Simulation summary

Calculations on MoCdF6 (space group R-3) with r2SCAN+rVV10 yield a highest spin magnetic moment among all atomic sites of 1.277 Bohr magnetons.
Calculations on C6H13ClN2 (space group Cmc21) (external pressure of 3 GPa) with LDA yield a reciprocal of the direction-averaged inverse hole effective mass of 4.654 m₀.
Calculations on Al3CoW4 (space group Cm) with HISS yield a computed energy gap of 0.00 eV.
Calculations on AuSr2LiO4 (space group P4/mmm) with LDA yield a single-crystal elastic constant C13 of 40.78 GPa, a single-crystal elastic constant C33 of 176.9 GPa, a single-crystal elastic constant C44 of 44.81 GPa, a Poisson's ratio ν_H in the Hill approximation of 0.277, a polycrystalline longitudinal elastic wave velocity v_l of 5.143 km/s and a transverse sound velocity v_t of the polycrystalline aggregate of 2.857 km/s.
Calculations on Zn6CuRuSr2 (space group C2/m) with PBEsol yield a volume of 20.1 Å3/atom.
Calculations on La4GePTe2 (space group P2/m) with SOGGA yield a near-Fermi-level density of states (DOS, window half-width ≈ 0.4 eV) of 0.354 states/eV per atom.
When Cu2SrSiS4 (P3121) is measured, the band gap is 3.04 eV (powder, 295 K, diffuse reflectance). Calculations on Cu2SrSiS4 (space group I-4) with HSE06 yield a computed energy gap of 2.68 eV.
Calculations on Pb4Sb2S (space group I4/mmm) with N12 yield a volume of 33.0 Å3/atom.
With r2SCAN, we obtain for Al6W2Ta (space group C222) a computed energy gap of 0.00 eV.
Calculations on SnHgAg2STe3 (space group Cc) with HSE06 yield a volume of 31.5 Å3/atom.
With rVV10, we obtain for AtBr2F (space group Cmc21) a ΔH_f of -0.85 eV atom⁻¹.
With MACE-MPA-0 (machine-learned potential), we obtain for AuCrZr2 (space group P4/mmm) (remark: without LO-TO splitting) a maximum zone-center phonon frequency (no LO-TO splitting) of 192 1/cm.
Calculations on NbTiC (space group R3m) with SevenNet-l3i5 (machine-learned potential) yield a G_VRH of 60.14 GPa, a Hill-averaged Young's modulus of 156.8 GPa, a single-crystal elastic constant C11 of 226.9 GPa, a single-crystal elastic constant C12 of 99.48 GPa, a single-crystal elastic constant C13 of 84.87 GPa and a single-crystal elastic constant C33 of 210.9 GPa.
With HISS, we obtain for Rh2Pd3Pt3 (space group C222) a near-Fermi-level density of states (DOS, window half-width ≈ 0.2 eV) of 0.855 states/eV per atom.
Calculations on Ga4GeO4 (space group Cmc21) with SevenNet-l3i5 (machine-learned potential) yield an incompressibility of 64 GPa.
Calculations on AlZnSbSe (space group R3m) (in the CdAlSbSe lattice) with PBEsol (remark: doubtful: a control may not isolate what it is meant to, or may not be quite as described) yield a G_VRH of 24.85 GPa, a Hill-averaged Young's modulus of 60.13 GPa, a single-crystal elastic constant C11 of 68.38 GPa, a single-crystal elastic constant C12 of 18.22 GPa, a single-crystal elastic constant C13 of 13.76 GPa and a single-crystal elastic constant C44 of 22.40 GPa.